Relaxed structures from a DFT study of Pb on C's site in Si2CN4 (Aea2)

They can include metastable forms and reference structures, such as a clean host or a free molecule. Learned potentials proposed many of the starting structures, and made any amorphous part.

A periodic cell (C11N48PbSi24, net moment 2 μB), relaxed in DD-RSH-CAM with forces of up to 0.21 eV/Å left:
84
Lattice="10.9346 0 0 5.4673 -6.963 -7.2743 5.4673 6.963 -7.2743" pbc="T T T"
C 16.369 0.026 -14.354
N 19.306 -1.223 -12.005
C 19.115 -0.05 -11.974
N 18.898 1.122 -11.9
N 13.862 -1.135 -11.777
C 13.727 0.056 -11.774
N 13.547 1.232 -11.818
Si 13.144 -4.152 -9.681
Si 7.669 -4.093 -9.701
Si 10.414 -2.819 -9.715
Si 15.867 -2.798 -9.679
Si 11.42 2.836 -9.713
Si 16.933 2.814 -9.691
Si 8.713 4.148 -9.736
Si 14.179 4.136 -9.669
C 10.899 0.014 -9.557
N 10.755 -1.17 -9.539
N 16.16 -1.153 -9.469
C 16.432 0.005 -9.476
N 11.043 1.198 -9.537
N 16.706 1.163 -9.443
N 11.64 -3.754 -8.932
N 17.122 -3.697 -8.925
N 8.918 -3.187 -8.933
N 14.37 -3.206 -8.928
N 12.916 3.204 -8.943
N 7.477 3.277 -8.918
N 15.658 3.67 -8.923
N 10.194 3.783 -8.933
Si 11.469 -4.131 -7.265
Si 8.778 -2.775 -7.269
Si 14.181 -2.814 -7.266
Si 7.682 2.822 -7.268
Si 13.021 2.76 -7.288
Si 10.356 4.177 -7.265
Si 6.017 -4.022 -7.234
Si 15.805 3.944 -7.233
N 11.089 -5.763 -7.053
N 8.461 -1.133 -7.075
C 13.492 -0.051 -7.108
C 8.319 0.047 -7.117
N 13.186 1.097 -7.147
N 8.195 1.23 -7.122
N 10.697 5.815 -7.066
Pb 6.982 6.627 -7.076
N 13.773 -1.204 -7.031
N 5.782 -5.597 -6.744
N 5.256 5.468 -6.676
N 12.982 -3.8 -6.513
N 7.542 -3.667 -6.491
N 10.266 -3.166 -6.499
N 15.701 -3.074 -6.527
N 6.157 3.031 -6.508
N 11.56 3.222 -6.504
N 14.304 3.556 -6.504
N 8.844 3.841 -6.488
Si 14.199 4.099 -4.882
Si 13.126 -4.201 -4.849
Si 7.669 -4.09 -4.834
Si 4.914 -2.809 -4.846
Si 10.412 -2.797 -4.825
Si 6.007 2.773 -4.817
Si 11.44 2.839 -4.834
Si 8.719 4.176 -4.803
N 10.772 -1.161 -4.597
C 5.465 -0.017 -4.557
C 10.934 0.02 -4.623
N 11.1 1.2 -4.599
N 5.204 -1.176 -4.55
N 5.725 1.144 -4.505
N 11.63 -3.769 -4.083
N 6.164 -3.719 -4.089
N 3.428 -3.264 -4.101
N 8.898 -3.156 -4.071
N 7.497 3.219 -4.069
N 12.941 3.231 -4.085
N 4.75 3.703 -4.088
N 10.22 3.779 -4.07
N 2.92 -1.145 -2.406
C 2.769 0.038 -2.413
N 2.561 1.206 -2.292
C 8.22 -0.006 -2.176
N 8.024 1.17 -2.197
N 8.418 -1.182 -2.116

A periodic cell (C11N48PbSi24, charge +1, net moment 3 μB), relaxed in DD-RSH-CAM with forces of up to 0.19 eV/Å left:
84
Lattice="10.9346 0 0 5.4673 -6.963 -7.2743 5.4673 6.963 -7.2743" pbc="T T T"
Pb 12.713 -0.154 -14.356
C 16.368 0.027 -14.348
N 19.366 -1.209 -12.043
C 19.135 -0.039 -11.991
N 18.9 1.125 -11.91
N 13.833 -1.148 -11.771
N 13.532 1.22 -11.836
C 13.713 0.044 -11.75
Si 13.137 -4.156 -9.673
Si 7.657 -4.095 -9.686
Si 10.407 -2.811 -9.706
Si 15.857 -2.813 -9.672
Si 11.418 2.836 -9.701
Si 16.946 2.782 -9.711
Si 8.713 4.133 -9.734
Si 14.171 4.141 -9.673
N 10.739 -1.167 -9.524
N 16.169 -1.173 -9.462
C 10.897 0.016 -9.536
C 16.438 -0.016 -9.474
N 11.056 1.197 -9.516
N 16.707 1.144 -9.443
N 11.63 -3.752 -8.934
N 17.103 -3.724 -8.914
N 8.909 -3.191 -8.928
N 14.361 -3.21 -8.925
N 12.916 3.21 -8.935
N 7.472 3.268 -8.916
N 15.657 3.632 -8.941
N 10.192 3.787 -8.928
Si 11.464 -4.128 -7.267
Si 8.767 -2.778 -7.263
Si 14.172 -2.806 -7.266
Si 7.688 2.818 -7.265
Si 13.026 2.77 -7.281
Si 15.782 3.836 -7.27
Si 10.36 4.177 -7.26
Si 5.998 -4.018 -7.223
N 11.077 -5.76 -7.05
N 13.741 -1.198 -7.054
N 8.433 -1.141 -7.063
C 8.286 0.038 -7.094
C 13.507 -0.036 -7.101
N 13.254 1.126 -7.109
N 8.151 1.222 -7.087
N 16.237 5.539 -7.114
N 10.683 5.818 -7.056
N 5.812 -5.608 -6.698
N 12.976 -3.798 -6.519
N 7.533 -3.689 -6.483
N 10.256 -3.171 -6.5
N 15.693 -3.066 -6.518
N 6.16 3.082 -6.492
N 11.568 3.225 -6.495
N 14.312 3.594 -6.49
N 8.842 3.844 -6.486
Si 13.127 -4.196 -4.86
Si 14.182 4.101 -4.852
Si 7.666 -4.084 -4.819
Si 4.908 -2.804 -4.836
Si 10.413 -2.8 -4.828
Si 6.003 2.773 -4.799
Si 11.43 2.829 -4.827
Si 8.718 4.161 -4.795
N 10.775 -1.17 -4.585
C 5.445 -0.011 -4.555
C 10.936 0.011 -4.617
N 11.104 1.191 -4.595
N 5.192 -1.171 -4.538
N 5.688 1.155 -4.514
N 11.629 -3.78 -4.09
N 6.162 -3.716 -4.079
N 3.426 -3.271 -4.096
N 8.899 -3.158 -4.068
N 7.496 3.207 -4.066
N 12.934 3.224 -4.072
N 4.76 3.742 -4.098
N 10.218 3.779 -4.065
N 2.891 -1.155 -2.408
C 2.746 0.027 -2.424
C 8.23 -0.007 -2.165
N 2.532 1.192 -2.241
N 8.014 1.163 -2.191
N 8.456 -1.179 -2.092
